First-principles data

When triclinic Ca$_{2}$(PF$_{6}$)$_{2}$ClF (P-1) is calculated with PBEsol ΔSCF, scaled to measurement, the Ce³⁺ 4f→5d_1 excitation energy is 4.36 eV and the photon energy of Ce(III) 5d-4f luminescence is 4.22 eV.

When rhombohedral BaLaBrF$_{4}$ (R3m) is calculated with PBEsol ΔSCF, scaled to measurement, the Ce³⁺ 4f→5d_1 excitation energy is 4.67 eV and the photon energy of Ce(III) 5d-4f luminescence is 4.22 eV.